Computed values

Task: estimate the PBEsol result for Li2InGaSe4 [I-42m].
Answer: density 4.584 g/cm³, mean distance to the nearest neighbour 2.503 Å, lattice constant a 5.889 Å, lattice constant c 10.74 Å and mean distance from the Li site to its 3 nearest neighbours 2.552 Å

Q: What does WC give for Ta2Nb4As3Bi3 [Cm] (remark: doubtful: it includes the strain energy of another functional's geometry)?
A: The formation energy is -0.08 eV per atom.

Task: estimate the SevenNet-0 (machine-learned potential) result for intermetallic MnFeNi<sub>4</sub>Ga<sub>2</sub> [P4/mmm, tetragonal] (under uniaxial strain of +1% in the [001] direction).
Answer: volume 12.0 Å³ per atom

Task: estimate the HSE06 result for SrCaAu2Pb2 [P-3m1] (on the lattice of SrCaAu2Sn2).
Answer: density of states within about 0.2 eV of the Fermi level 0.263 states/eV per atom

Q: What does HSE06 give for Ti6W5Ru [Immm] (remark: doubtful: it includes the strain energy of another functional's geometry)?
A: The formation energy is 0.00 eV per atom.

Q: What does PBEsol+D3(BJ)-ATM give for ytterbium boride (YbB<sub>12</sub>) [Fm-3m, cubic]?
A: The volume is 7.8 Å³ per atom.
In the lab, YbB12 (Fm-3m) shows a volume of 7.99 Å³/atom (293 K, diffraction).

Task: estimate the WC result for niobium iridium silicide (NbIrSi) [Pnma, orthorhombic] (remark: doubtful: it includes the strain energy of another functional's geometry).
Answer: formation energy -0.88 eV per atom

Task: estimate the PBEsol result for Ba3La4O9 [R3].
Answer: volume 19.2 Å³ per atom

Task: estimate the r2SCAN result for iron boride (Fe<sub>3</sub>B) [Pnma, orthorhombic] (+1% biaxial strain parallel to (010)).
Answer: magnetic moment 1.81 μB per atom

Q: What does HSE06+D3(BJ) give for CH<sub>4</sub>N<sub>2</sub>Te [P2<sub>1</sub>/c, monoclinic]?
A: The formation energy is -0.08 eV per atom.

Q: What does PET-OMat-S (machine-learned potential) give for Mn5AlSi4 [P4/mmm] (remark: doubtful: it relaxed to a cell whose proportions differ from the given one's by over 8%)?
A: The formation energy is -0.36 eV per atom.

Q: What does HSE06 give for NaInPH [P6<sub>3</sub>mc, hexagonal]?
A: The formation energy is -0.30 eV per atom.

Q: What does PBEsol+DMFT give for Cr6InP [Pm-3]?
A: The largest lasting moment of a d shell in the paramagnet is 0.177 μB, the largest instantaneous moment of a d shell is 1.962 μB and the mass enhancement of the quasiparticles is 1.286.

Q: What does EAM (force field) give for Zr<sub>3</sub>PtNiCuAl<sub>3</sub> [P-6, hexagonal]?
A: The elastic constant C44 is 46.55 GPa, the Poisson's ratio (Hill average) is 0.417, the longitudinal speed of sound in a polycrystal is 4.390 km/s, the transverse speed of sound in a polycrystal is 1.654 km/s and the elastic Debye temperature is 216.3 K.

Q: What does SevenNet-0 (machine-learned potential) give for intermetallic Hf<sub>2</sub>Co [I4/mcm, tetragonal]?
A: The bulk modulus is 117 GPa.

Q: What does HSE12s give for Ti<sub>4</sub>PbSiC<sub>2</sub> [P-6m2, hexagonal]?
A: The calculated band gap is 0.00 eV.

Task: estimate the r2SCAN result for strontium calcium ruthenium oxide (Sr<sub>2</sub>CaRuO<sub>6</sub>) [I4/m, tetragonal] (-1.6% biaxial strain parallel to (001)).
Answer: magnetic moment 0.20 μB per atom

Task: estimate the SevenNet-l3i5 (machine-learned potential) result for gadolinium manganese silicide (GdMn<sub>2</sub>Si<sub>2</sub>) [I4/mmm, tetragonal] (-0.8% biaxial strain parallel to (001)).
Answer: energy relative to the unstrained cell 1.400 meV/atom and mean in-plane stress, positive in tension -1.777 GPa

Q: What does PBEsol give for Yb2PdPtSb2 [P-4m2]?
A: The shear modulus (Hill average) is 37.16 GPa, the Young's modulus (Hill average) is 98.13 GPa, the elastic constant C11 is 140.1 GPa, the elastic constant C12 is 68.21 GPa, the elastic constant C33 is 143.1 GPa and the elastic constant C44 is 35.96 GPa.

Q: What does HSE06 give for Cs4CrSe4 [I-42m]?
A: The largest spin moment on one atom is 2.413 μB.

Task: estimate the r2SCAN+D3(BJ)-ATM result for magnesium scandium oxide (Mg<sub>2</sub>Sc<sub>6</sub>O) [Fm-3m, cubic] (-2.4% biaxial strain parallel to (001)).
Answer: density of states within about 0.2 eV of the Fermi level 0.968 states/eV per atom, energy relative to the unstrained cell 8.557 meV/atom and mean in-plane stress, positive in tension -2.915 GPa

Q: What does AM05 give for hafnium tungsten oxide (HfWO<sub>5</sub>) [C2/m, monoclinic] (under uniaxial strain of +0.5% in the [001] direction)?
A: The volume is 14.1 Å³ per atom.

Q: What does LDA give for Ca<sub>3</sub>MgZn<sub>2</sub>N<sub>2</sub>P<sub>2</sub> [Pm, monoclinic]?
A: The electron effective mass is 0.70 electron masses.

Q: What does HSE06 give for KAlSeTe [P21]?
A: The calculated band gap is 3.34 eV.

Task: estimate the r2SCAN result for Ag<sub>10</sub>Te<sub>4</sub>SeS [C2, monoclinic] (pressurized to 1.5 GPa).
Answer: longest distance from Te to its first shell of neighbours 3.110 Å and change in volume -4.131 %

Q: What does r2SCAN give for intermetallic Zr<sub>4</sub>Pt<sub>2</sub>NiPd [Pm, monoclinic] (-0.8% biaxial strain parallel to (001))?
A: The volume is 18.4 Å³ per atom.

Q: What does PBEsol give for intermetallic MgLuPd<sub>4</sub>In<sub>2</sub> [R-3m, rhombohedral] (under uniaxial strain of +1.5% in the [0001] direction)?
A: The density of states within about 0.2 eV of the Fermi level is 0.374 states/eV per atom, the energy relative to the unstrained cell is 1.863 meV/atom and the uniaxial stress, positive in tension is 2.184 GPa.

Task: estimate the PBEsol result for iron selenide (FeSe) [R-3m, rhombohedral].
Answer: magnetic moment 0.00 μB per atom

Q: What does OFR2 give for nickel silicide (NiSi) [Pmmn, orthorhombic]?
A: The volume is 11.3 Å³ per atom.
Experiment gives NiSi (Pnma) a volume of 12.09 Å³/atom (diffraction).

Q: What does WC give for intermetallic Co<sub>2</sub>AlSn<sub>2</sub> [P-3m1, trigonal]?
A: The density of states within about 0.2 eV of the Fermi level is 0.354 states/eV per atom.

Task: estimate the GW (G0W0 from PBE) result for 3C-SiC [F-43m] (+2% biaxial strain in the (111) plane, other dimensions held).
Answer: calculated band gap 2.11 eV
In experiments on unstrained SiC (3C, F-43m), the band gap is 2.39 eV (298 K).

Task: estimate the PBEsol result for Na<sub>8</sub>Mo<sub>2</sub>N<sub>4</sub>SO<sub>3</sub> [P1, triclinic] (pressurized to 2.5 GPa).
Answer: electron effective mass 0.95 electron masses